Computed values

With DFT-HSE06, we obtain for the chromium tantalum oxide CrTaO$_{4}$ (space group Cmmm) ((001) in-plane biaxial strain of -1%) a maximum spin magnetic moment on a single atom of 2.874 Bohr magnetons.
With DFT-PBE, we obtain for the titanium iron carbide TiFe$_{2}$C (space group Fm-3m) (remark: doubtful: it includes the strain energy of another functional's geometry) a formation energy from the elements of 0.53 eV/atom.
With DFT-r2SCAN, we obtain for the hafnium zirconium titanium nitride Hf$_{3}$ZrTi$_{2}$N$_{6}$ (space group P-1) ((001) in-plane biaxial strain of +1.6%) a calculated VBM–CBM gap of 0.00 eV.
With DFT-PBEsol, we obtain for the iron arsenide FeAs (space group Pnma) (keeping the FeP lattice) a maximum spin magnetic moment on a single atom of 0.573 Bohr magnetons. Experimentally, FeAs (Pnma) has an ordered moment of 0.5 μB (for Fe, taking the order as a simple spiral, at 4 K, by neutron diffraction, on a powder).
With DFT-PBEsol, we obtain for the rubidium scandium silver chloride Rb$_{2}$ScAgCl$_{6}$ (space group P4/mmm) (remark: doubtful) an electron band mass of 3.57 mₑ.
With DFT-PBEsol, we obtain for the iron nickel oxide Fe$_{3}$NiO (space group Pm-3m) (keeping the Fe$_{3}$NiN lattice) (remark: doubtful) a magnetic moment of 1.56 μB per atom.
With DFT-PBE, we obtain for ordered Mg$_{0.5}$Zn$_{0.5}$O (space group Cm) a calculated VBM–CBM gap of 1.92 eV. Experimentally, Mg0.5Zn0.5O (alloy) has a band gap of 4.5 eV (film).
With PBE0+D3(BJ)-ATM, we obtain for the tin oxide SnO$_{2}$ (space group I4$_{1}$/amd) (keeping the TiO$_{2}$ lattice) a calculated VBM–CBM gap of 5.98 eV. In the lab, unstrained SnO2 (P42/mnm) shows a band gap of 3.59 eV.
Calculations on the potassium nickel selenide KNi$_{2}$Se$_{2}$ (space group I4/mmm) ((001) in-plane biaxial strain of +1.6%) with PET-OMat-S (machine-learned potential) yield an average volume per atom of 20.6 A^3/atom. Experimentally, unstrained KNi2Se2 (I4/mmm) has a volume of 20.49 Å³/atom (300 K, diffraction).
Calculations on the magnesium mercury zinc sulfide MgHgZn$_{2}$S$_{4}$ (space group P3m1) (P3m1 atomic arrangement with 10% mixed pairs) with DFT-PBE yield a formation energy from the elements of -0.77 eV/atom.
With DFT-PBEsol, we obtain for a sheet of CdSe a min. optical phonon freq. at Γ (imag. as negative) of 50.85 cm⁻¹.
With HSE06@PBE, we obtain for Al$_{2}$As$_{4}$Ga$_{4}$PSb (space group C2) ((001) in-plane biaxial strain of -1%) a calculated VBM–CBM gap of 1.31 eV.